Computed values

Mn2PtB2 in Cmmm, no spin; DFT (r2SCAN); ΔEf: -0.13 eV per atom
orthorhombic HgCd2SeS2 in Cmc21, No. 36; HSE06+D3; ΔEf: -0.57 eV per atom
triclinic Ag2BiCuAl4O12 in P-1, No. 2; DFT (r2SCAN); ΔEf: -1.82 eV per atom
Cu3Au-type MgPt3; revTPSS; ΔEf: -0.53 eV per atom [expt.: formation enthalpy = -178 kJ/mol (powder, 298 K, solution calorimetry in tin)]
perovskite NaMoO3; r2SCAN+rVV10; ΔEf: -2.22 eV per atom
cubic Ir5Si11 in Im-3m, No. 229; DFT (r2SCAN); ΔEf: -0.49 eV per atom
hexagonal CaMg2Al6O12 in P-6, No. 174; hybrid DFT (HSE06); ΔEf: -3.05 eV per atom
Co2AgTe in P-3m1; DFT (r2SCAN); ΔEf: 0.23 eV per atom